First-principles data

EAM (force field) predicts that MgPt5Pd2 [I4/mmm] has a lowest optical phonon frequency at Γ (imaginary shown as negative) of 70.15 cm^-1. r²SCAN predicts that a vanadium atom occupying a Ta lattice site in TaNi [No. 129] (1 out of 16) has a density of states N(E) averaged over approximately EF ± 0.4 eV of 0.527 states/eV per atom. HSE gives Cs2Mg2Zn6AsP5 [No. 42] (remark: doubtful: it includes the strain energy of another functional's geometry) a ΔE_mix vs. Pmm2 CsMgZn3As3 and Pmm2 CsMgZn3P3 of 5.003 meV/atom. r²SCAN+rVV10 predicts that Mn3Ge [No. 225] (remark: doubtful: the cells may be in different spin or electronic states, so their differences needn't come from the stated change) has a density of states N(E) averaged over approximately EF ± 0.4 eV of 0.842 states/eV per atom, a spin polarization P close to the Fermi level of -46.06 % and a largest atomic spin magnetic moment of 3.575 Bohr magnetons. When Mn3Ge (P63/mmc) is measured, the ordered moment is 2.5 μB (for Mn, roughly, at 100 K, by neutron diffraction, on a powder). HSE predicts that the (100) surface of Ga2BAs3 [I-4m2] (9.4 Å film) has an E_vac − E_CBM of 4.42 eV. DFT-LDA gives Hf3Te2 [No. 139] (remark: doubtful: it includes the strain energy of another functional's geometry) a ΔEf of -0.62 eV per atom. v2-sregTM predicts that a (101) film of TaAu (around 8 Å thick, {221} surface in the parent cubic setting) has a density of states N(E) averaged over approximately EF ± 0.2 eV of 0.645 states/eV per atom. HSE predicts that the (11-20) facet of Sn3P4 [No. 166] (film 8.2 angstroms in thickness) has an E_vac − E_CBM of 4.64 eV. AM05 predicts that a neutral missing Sc atom (VSc) in ScCoCuSn [No. 216] (calculated in a cell of 32 atoms) has a density of states N(E) averaged over approximately EF ± 0.4 eV of 0.782 states/eV per atom. r²SCAN gives ZnInGa3 [No. 1] a length of lattice vector a of 4.099 Å, a unit-cell parameter b of 4.103 Å and a unit cell dimension c of 6.468 Å. r²SCAN+rVV10 gives the (010) surface of TiW2AgAl5 [Fmm2] (6.7 Å film) (remark: doubtful: it includes the strain energy of another functional's geometry) a specific surface energy of 2.06 J m⁻². GFN1-xTB (tight binding) predicts that InAl3P3As [No. 6] has a Hill-averaged shear modulus GH of 28.72 GPa, a Hill-averaged Young's modulus of 75.45 GPa, a VRH Poisson's ratio of 0.314, a theoretical Vickers hardness (Hv, empirical model) of 4.337 GPa, a longitudinal sound speed in the polycrystalline material of 5.628 km/s and a transverse elastic wave velocity in the polycrystal of 2.933 km/s. MS-B86bl predicts that a neutral missing Si atom (VSi) (next to 3 C and 1 Ge) in ordered Ge2.5Si2.5C [No. 156] (calculated in a cell of 36 atoms) (remark: doubtful: the moment doesn't fit the electron count, so bands are partly filled on this k-mesh) has a calculated energy gap between occupied and unoccupied states of 0.000 eV. DFT-LDA predicts that the (0001) facet of Ni3Sn-type UPt3 (film 9.9 angstroms in thickness) has a net magnetic moment μ of 0.33 μB/atom. OFR2 gives NaLi5O6 [No. 155] a cell volume per atom of 9.0 Å^3/atom. SevenNet-0 (machine-learned potential) gives a neutral missing Sn atom (VSn) (next to 1 As and 5 Sb) in Sn3Sb2As [No. 139] (30-atom cell, chemical potentials of the pure elements) a formation energy of 0.72 eV. HSE gives V2ZnHg3Ga2 [No. 69] a ΔEf of 0.16 eV per atom. r²SCAN gives Ca5ZnPb3 [P63/mcm] a density of states N(E) averaged over approximately EF ± 0.4 eV of 0.547 states/eV per atom. HSE gives Cl substituting for O (site 5 of 8) in Hf2SnGeO8 [Pm] (1 in 16) a calculated width of the largest electronic gap close to EF of 2.957 eV and a calculated energy gap between occupied and unoccupied states of 0.000 eV. r²SCAN predicts that the (1 0 0) facet of Ta7Mo [No. 139] (film 6.9 angstroms in thickness) has a work function of 4.85 eV. DFT-LDA predicts that Pd13Te3 [Fd-3m] (remark: doubtful: it includes the strain energy of another functional's geometry) has a ΔEf of -0.14 eV per atom. HSE gives the (010) surface of SrRuSi2 [P21/m] (8.1 Å film) a calculated band gap Eg of 0.00 eV. HSE predicts that the (110) surface of Y4HfN5 [I4/m] (5.3 Å film) has a work function of 2.28 eV. r²SCAN+rVV10 predicts that the (1 0 1) facet of FeCu2Al4 [No. 139] (film 3.8 angstroms in thickness) has a work function of 4.55 eV.